Calculated properties

1. orthorhombic In2Li4H (Cmmm, #65): a learned potential, on a structure that the potential relaxed and DFT didn't V_MLIP (MLIP-relaxed geometry, not DFT-relaxed) 15.53 Å^3/atom, energy of formation ΔEf from a machine-learned interatomic potential at the geometry optimized with that potential rather than DFT -0.322 eV per atom, ML-potential decomposition energy (negative if stable, structure relaxed by the potential and not by DFT) 57 meV atom⁻¹
2. trigonal Cs2Sb2B2O7 (P-3m1, #164), gap: G0W0: the Bethe-Salpeter equation (on r2SCAN's bands) Eb^BSE (lowest singlet exciton) 0.732 eV, splitting between the lowest singlet and the lowest bright exciton 0.000 meV, total oscillator strength of the lowest bright exciton 4.29 per nm³, first bright exciton's oscillator strength in its most strongly absorbed polarisation 6.4 per nm³, exciton singlet–triplet splitting 525.9 meV
3. matlockite-type SrClF (P4/nmm): DFT-r2SCAN total (electronic + ionic) dielectric constant 8.1 [experimental value: static permittivity 8.2 (in the basal plane)]
4. tetragonal barium diazenide (BaN2) (P42/mnm, #136): r2SCAN+D3 maximum local magnetic moment 0.13 μB, saturation magnetization 0.16 T, abs((N_↑ − N_↓)/(N_↑ + N_↓)) at EF 33 %, energy of the lowest non-ferromagnetic order relative to the ferromagnetic state 11 meV per magnetic atom
5. NaSn (P4/mmm): DFT-PBEsol net magnetization 0.00 μB per atom
6. KTaO3 (Pm-3m): DFT-r2SCAN volume per atom 12.7 Å^3/atom [experimental value: volume 12.69 Å³/atom (298 K, diffraction)]
7. trigonal Ta2SiCS4 (P-3m1, #164): r2SCAN+rVV10 volume per atom 16.6 Å^3/atom
8. orthorhombic BaNaSiP2 (Fmmm, #69): DFT-r2SCAN theoretical density 3.20 g/cc, energy above the convex hull of competing phases 167 meV atom⁻¹, cohesive energy Ec 3.56 eV per atom, density of states at the Fermi level 0.02 per eV per atom